(010)-oriented ordered Cd0.25Zn0.75S surface (Cm), 3.9 Å film; GAM; CBM depth below vacuum 3.3 eV
(10-11)-oriented Ir2PdSn4 surface (R-3m), 7.2 Å film; HSE06; N(E) within ~0.2 eV of EF 0.392 states/eV per atom
(010)-oriented FeSeS surface (P21/c), 5.5 Å film; PBEsol; ionisation energy 4.7 eV
Mg2TiPd9 (P4/mmm), neutral Ti_Pd center (site 1 of 4), 48-atom cell; r²SCAN+D3(BJ); N(E) within ~0.4 eV of EF 0.680 states/eV per atom
BaMg4Pd (Pmma), neutral Mg_Pd center, 24-atom cell, from the pure elements; SG4 (remark: doubtful: it includes the strain energy of another functional's geometry); defect formation enthalpy ΔHf 1.9 eV
(110)-oriented Ag4SbSe4 surface (C2/m), 14.7 Å film; LDA (remark: doubtful: it includes the strain energy of another functional's geometry); surface energy γ 0.4 J m-2
delafossite AgAlO2 (R-3m), B substituting for Al, 1 in 7; r2SCAN (remark: doubtful: a label or description may not fit the structure that was computed); ⟨dNN⟩ (dopant site, 6-fold coordination) 1.866 Å
cesium hexafluoroplatinate(IV) (Cs2PtF6) (P-3m1), (11-20) face, 9.3 Å film; LDA; CBM depth below vacuum 4.4 eV
palmierite-type Ba3Nb2O8 (R-3m); rVV10; calculated widest band gap in the vicinity of the Fermi level 4.500 eV; calculated gap between the highest occupied and lowest unoccupied levels 4.500 eV
(001)-oriented Ca3Ir2Zn3 surface (Cmcm), 22.2 Å film; r2SCAN; N(E) within ~0.2 eV of EF 0.285 states/eV per atom
(11-20)-oriented Cu3Al surface (P3m1), 6.6 Å film; r²SCAN+D4; surface energy γ 1.7 J m-2
HgZn3S3Te (Cm), neutral S vacancy (site 3 of 3), 32-atom cell, from the pure elements; r²SCAN+D3(BJ); defect formation enthalpy ΔHf 3.7 eV
Sc7As2Te2 (Imm2), neutral V_Te center (8-fold site), 33-atom cell; HSE06 (remark: doubtful: the average over energy may be far from the value at the Fermi level itself, and can even change the other way); N(E) within ~0.4 eV of EF 0.554 states/eV per atom
Ni8Ga2Sb (C2/m), (001) surface, 5.5 Å film; r2SCAN; N(E) within ~0.2 eV of EF 1.035 states/eV per atom
Cd4HgO5 (C2/m), (100) surface, 14.4 Å film; r2SCAN; average nearest-neighbor distance 2.196 Å; extent of the slab's atomic coordinates along the surface normal 13.42 Å; min. internuclear distance 2.051 Å
Fe3NiN (Pm-3m); TM; net magnetization 1.6 μ_B/atom [experiment: saturation moment per atom 1.43 μB (powder)]